Computed values

PBE+D3(BJ) gives Sn2SiO2 in No. 119 a D_calc of 5.276 g/cm³, a ⟨dNN⟩ of 2.172 Å, an a-axis length of 3.727 Å, a lattice parameter c of 13.48 Å and an average distance from the Si site to its 4 nearest neighbors of 2.586 Å. r2SCAN+D4 predicts that GaP in No. 166 (+2% biaxial strain in the (11-20) plane) has a static εr of 12.5. In the lab, unstrained GaP (zinc blende, F-43m) shows a static permittivity of 11.15 (far-infrared measurements). TPSS gives ordered ZrMo0.5W0.5Si4 in No. 21 (remark: doubtful: it includes the strain energy of another functional's geometry) a ΔHf of -0.47 eV atom⁻¹. rev-vdW-DF2 gives GeZnO2 in No. 129 an electronic DOS in a window of about ±0.2 eV centered on the Fermi energy of 0.147 states/eV per atom. PBE+D3(BJ) gives ordered Mg0.8Zn0.2O in No. 87 an electron effective mass m* of 0.32 m_0. PET-MAD-S 1.6 (machine-learned potential) predicts that BiGa3Al2N6 in No. 156 (remark: without LO-TO splitting) has a highest Γ-point phonon frequency of 783 cm^-1. PBE gives W2AuAl5 in No. 123 (+1.5% biaxial strain in the (001) plane, other dimensions held) a ⟨dNN⟩ of 2.795 Å, a shortest Au nearest-neighbour distance of 2.795 Å and a distance from Au to its farthest first-shell neighbor of 2.833 Å. PBE predicts that Pr3AlC in Pm-3m has a computed energy gap of 0.00 eV. LDA gives GaAlAsSb in Pmm2 (-3% biaxial strain in the (001) plane, other dimensions held) an E(ε) − E(0) of 21.84 meV per atom and an avg. in-plane stress (+ = tension) of -4.984 GPa. HSE06@PBE gives PbCdSSe in P3m1 a computed direct band gap of 2.347 eV. PBE gives ordered GaP0.8As0.2 in No. 119 a computed direct band gap of 1.252 eV. Experimentally, GaP0.8As0.2 (alloy, F-43m) has a smallest direct gap of 2.44 eV (polycrystal, 1e+17 carriers per cm³, 300 K, electroreflectance). PBEsol gives Fe2Co4InPb in R-3m a largest local spin magnetic moment μ_spin of 2.958 Bohr magnetons. PBE+D3(BJ) predicts that ordered TaW0.5Mo0.5Se4 in No. 156 (-1.5% biaxial strain in the (0001) plane) has a mean atomic volume of 20.1 Å3/atom. PET-MAD-S 1.6 (machine-learned potential) gives SrSbP in No. 129 (+0.8% biaxial strain in the (001) plane) an E(ε) − E(0) of 1.429 meV per atom and an avg. in-plane stress (+ = tension) of 0.982 GPa. PET-MAD-S 1.6 (machine-learned potential) gives Sn5Ge in No. 8 (+2.4% biaxial strain in the (010) plane) an E(ε) − E(0) of 7.463 meV per atom and an avg. in-plane stress (+ = tension) of 1.500 GPa. PBEsol predicts that a freestanding sheet of MnPTe3 has a vacuum work function of 4.36 eV.